Calculated properties

Li2TlAgCl6 in R3 / r2SCAN meta-GGA / mean Li Bader volume: 3.8 Å^3 / mean Tl Bader volume: 18.2 Å^3 / mean Ag Bader volume: 19.8 Å^3 / mean Cl Bader volume: 29.6 Å^3
Ba2ScTaS6 in R-3m / r2SCAN meta-GGA / density: 4.68 g/cm^3
Tl3Zn2CrF9 in C2/m / r2SCAN+U / average volume per atom: 14 Å^3/atom
Ba2CeMoO6 in I4/m / r2SCAN+U / electron mass m* in the basal (ab) plane: 4.2 m_0
Ca2LaCo4Ga2 in C2/m / r2SCAN meta-GGA / bulk modulus K: 67 GPa
Na2InCO7P in P21/m, monoclinic / r2SCAN meta-GGA / nearest-neighbour C–O distance: 1.25 Å / nearest-neighbour P–O distance: 1.53 Å / nearest-neighbour In–O distance: 2.12 Å / nearest-neighbour Na–O distance: 2.24 Å
Al3HfSc2 in Imma, orthorhombic / r2SCAN meta-GGA / computed band gap in the presence of spin-orbit coupling: 0.00 eV
Mg3Sr2Ba in P4/mmm, tetragonal / r2SCAN meta-GGA / mean net atomic charge of Ba from Bader analysis: 0.90 e / mean net atomic charge of Sr from Bader analysis: 1.13 e / mean net atomic charge of Mg from Bader analysis: -1.05 e
In5AgCa6 in P2/m, monoclinic / r2SCAN meta-GGA / mean Ca Bader volume: 15.5 Å^3 / mean Ag Bader volume: 36.2 Å^3 / mean In Bader volume: 40.8 Å^3
Rh4Tm3Ge13 in Pm-3n, cubic / r2SCAN meta-GGA / mean net atomic charge of Tm from Bader analysis: 1.67 e / mean net atomic charge of Rh from Bader analysis: -0.87 e / mean net atomic charge of Ge from Bader analysis: -0.12 e
AmAlSrO4 in I4mm, tetragonal / r2SCAN meta-GGA / average volume per atom: 12 Å^3/atom
Ti2Cs2S9 in R3, rhombohedral / r2SCAN+rVV10 shifted to the HSE06 gap / computed E_onset − E_g: 0.01 eV / optical absorption edge at 10 μm⁻¹ (direct transitions only): 2.06 eV / ideal solar cell efficiency η (thickness L = 0.5 μm, direct absorption): 22.0 %
AlAgSr in P21/c, monoclinic / r2SCAN meta-GGA / mean Sr Bader volume: 21.0 Å^3 / mean Ag Bader volume: 33.5 Å^3 / mean Al Bader volume: 23.1 Å^3
PdSb2O6 in P-31m, trigonal / r2SCAN meta-GGA / effective mass of holes in the a–b plane: 9.6 m_0 / effective hole mass along the crystallographic c axis: 7.0 m_0
MnHgLi2Br6 in R3, rhombohedral / r2SCAN+U+rVV10 shifted to the HSE06 gap / index of refraction at 589 nm for light polarized perpendicular to the c-axis: 2.18 / n (E ∥ c, λ = 589 nm): 2.16
RhTl2LiCl6 in P-3m1, trigonal / HSE06 hybrid DFT / computed bandgap energy: 3.0 eV
VMoRh3 in C2/c / r2SCAN meta-GGA / absolute value of eQV_zz/h at the molybdenum nucleus: 0.644 MHz / max. NQR freq. (Mo): 0.192 MHz
BiNiO3 in P21/m / HSE06 hybrid DFT / computed bandgap energy: 1.5 eV; vs lab value: BiNiO3 (triclinic distorted perovskite, P-1): band gap 1.1 eV (powder, soft X-ray emission and absorption)
cubic NiP2 in Pa-3 / r2SCAN meta-GGA / σ_abs/V for a small spherical nanoparticle in water at λ = 400–700 nm: 5.9 μm²/μm³ / σ_abs/V for a small spherical nanoparticle in water at λ = 700–1350 nm: 1.4 μm²/μm³
Th2KCs3S6 in C2/m, monoclinic / r2SCAN+rVV10 / V_zz at the K nucleus: 2.65 ×10²¹ V/m² / η_Q(K): 0.51 / absolute value of eQV_zz/h at the potassium nucleus: 3.86 MHz / max. NQR freq. (K): 2.01 MHz / V_zz at the Th nucleus: 19.0 ×10²¹ V/m² / η_Q(Th): 0.33
Cu3Pb3Sr3O8Cl in Pm, monoclinic / r2SCAN+U+rVV10 / density of states at the Fermi energy including spin-orbit interaction: 0.06 per eV per atom
Zn4CuLa in P-6m2, hexagonal / r2SCAN meta-GGA / real part of the dielectric function at 633 nm: -1.4 / Im(ε) at 633 nm: 22
Pt3Ge4 in R-3m, rhombohedral / r2SCAN meta-GGA (remark: metallic, and in good metals electrons carry most of the heat) / Pugh's ratio B/G: 5.23 / longitudinal sound velocity v_L: 3.95 km/s / sound velocity v_T (shear mode): 1.54 km/s / mean sound velocity v_m: 1.75 km/s / Debye temperature θ_D: 200 K / theoretical minimum κ_L: 0.58 W/(m·K)
CaYMg6 in Amm2 / r2SCAN meta-GGA / plasma frequency: 4.14 eV / root mean square (RMS) electron velocity on the Fermi surface: 5.16 ×10⁵ m/s / ρ_0λ product: 15.7 ×10⁻¹⁶ Ω m² / plasma frequency along the direction where it is lowest: 3.98 eV / maximum Drude plasma frequency: 4.22 eV / ρλ product along the best axis: 15.5 ×10⁻¹⁶ Ω m²
LiSr2CeTe4 in P2/m / r2SCAN+rVV10 / magnetic moment per atom: 0.0 Bohr magnetons per atom
Ba6IrAgAu2 in R3 / r2SCAN meta-GGA / bulk modulus K: 20 GPa
Ra3Hf2Se7 in I4/mmm / r2SCAN+rVV10 / mean Ra Bader volume: 32.3 Å^3 / mean Hf Bader volume: 12.8 Å^3 / mean Se Bader volume: 34.8 Å^3
rock-salt HoN / r2SCAN meta-GGA / mean net atomic charge of Ho from Bader analysis: 1.90 e / mean net atomic charge of N from Bader analysis: -1.90 e
Ti3PdO in Cmcm / r2SCAN meta-GGA / worst-axis ρ_0λ: 23.9 ×10⁻¹⁶ Ω m²
PaTlOBr4 in C2/m, monoclinic / r2SCAN+rVV10 / energy above the hull (EAH): 0.0 meV atom⁻¹ / atomization energy per atom: 4.49 eV per atom / density: 6.05 g/cm^3 / spin-orbit-corrected formation energy per atom: -1.903 eV per atom
Ta4CS5 in C2/m, monoclinic / r2SCAN meta-GGA / elastic modulus c44: 65.8 GPa / elastic modulus c55: 52.1 GPa / elastic modulus c66: 61.9 GPa / elastic modulus c15: 8.8 GPa / elastic modulus c25: -12.2 GPa / elastic modulus c35: -20.9 GPa
Ga2Ni2Y in I4/mmm, tetragonal / r2SCAN meta-GGA / V_zz at the Ga nucleus: -2.17 ×10²¹ V/m² / η_Q(Ga): 0.00 / absolute value of eQV_zz/h at the gallium nucleus: 8.97 MHz / max. NQR freq. (Ga): 4.48 MHz